Simulation summary

Crystal, Space group, Case, Method, Volume [Å³ per atom], expt.
BaCu8As4, I4/m, -, r²SCAN, 16, volume = 16.69 Å³/atom (diffraction)
AgHg2AsBr2, Pna21, -, r²SCAN, 30, -
YBi(BO3)2, R32, -, r²SCAN, 13, -
MnCrO4, Cmmm, -, r²SCAN, 9, "MnCrO4 (Cmcm): volume = 12.84 Å³/atom (298 K, diffraction)"
Cs2VO3F, Cm, -, r²SCAN+rVV10, 21, -
Cs3S4I9, P2, -, r²SCAN+rVV10, 46, -
BaSrI2F2, P4mm, -, rev-vdW-DF2, 27, -
Hg8Sb3O4F15, P-1, -, r²SCAN, 19, -
Rb2Te5, C2/m, -, r²SCAN+rVV10, 39, -
Na2SiO3, Cc, -, r²SCAN+rVV10, 12, Na2SiO3 (Cmc21): volume = 12.58 Å³/atom (diffraction)
Li3MoF6, P-3c1, -, r²SCAN+U, 11, -
Dy3AgSiSe7, P6_3, -, r²SCAN+rVV10, 23, -
TiSi11N16, P-4, -, r²SCAN, 10, -
SnSb2Te, R-3m, -, r²SCAN, 31, -
NaBaP, P-62m, -, r²SCANh, 28, volume = 28.37 Å³/atom (diffraction)
KHfF5, C2/c, -, r²SCAN, 16, -
Nb3Se2, I4/mmm, -, optB86b-vdW, 19, -
LaBi2O4I, P4/mmm, -, r²SCAN, 20, volume = 19.32 Å³/atom (diffraction)
Li2TiMoSi4, P4/mmm, -, r²SCAN, 13, -
CaAc2Te7, Cmmm, -, r²SCAN+rVV10, 34, -
FeRuAl2, I4/mmm, -, r²SCAN, 13, -
HfNiIr6, P4/mmm, -, r²SCAN, 14, -
CsSi4(SeH)3Se7, P1, -, r²SCAN+rVV10, 28, -
Mg2AlC, R-3m, no spin, r²SCAN+rVV10, 16, -